alpha-Cu3V2O8: theory against experiment

Density
- calculated, r2SCANh: 4.52 g/cm³
- calculated, r2SCAN+U: 4.5 g/cm³
- calculated, r2SCAN+rVV10: 4.62 g/cm³
- calculated, r2SCAN+U+rVV10: 4.59 g/cm³
- calculated, DFT-r2SCAN: 4.5 g/cm³
- lab: 4.5 g/cm³ (mcbirneyite, calculated from X-ray cell)

Bulk modulus
- calculated, r2SCAN+rVV10: 82 GPa
- calculated, r2SCAN+U+rVV10: 89 GPa
- calculated, DFT-r2SCAN: 65.9 GPa
- calculated, r2SCAN+U: 78 GPa
- lab: 52 GPa (high-pressure synchrotron X-ray diffraction)

Volume
- calculated, r2SCAN+rVV10: 11.64 Å³/atom
- calculated, r2SCANh: 11.9 Å³/atom
- calculated, DFT-r2SCAN: 11.95 Å³/atom
- calculated, r2SCAN+U+rVV10: 11.69 Å³/atom
- calculated, PET-OMat-S (machine-learned potential): 13.13 Å³/atom
- calculated, DFT-HSE06: 12.71 Å³/atom
- calculated, r2SCAN+U: 11.94 Å³/atom
- lab: 11.98 Å³/atom (diffraction)

Band gap
- calculated, r2SCAN+U+rVV10: 1.82 eV
- calculated, DFT-r2SCAN: 1.13 eV
- calculated, PBEsol+DMFT: 1.95 eV
- calculated, r2SCANh: 2.51 eV
- calculated, r2SCAN+rVV10: 1.08 eV
- calculated, r2SCAN+U: 1.83 eV
- calculated, DFT-PBEsol: 0.00 eV
- calculated, DFT-HSE06: 3.27 eV
- lab: 2.18 eV (powder, diffuse reflectance)